DFT results

* osmium dioxide (OsO₂) (space group P4₂/mnm, #136), (001)-plane biaxial strain: +2%: DFT (r2SCAN) volume 10.9 Å³ per atom [experimental value: unstrained OsO2 (P42/mnm): volume = 10.75 Å³/atom (diffraction)]
* GaBPSb (space group P3m1, #156), -1.5% uniaxial deformation along [0001]: DFT (PBE) volume 19.5 Å³ per atom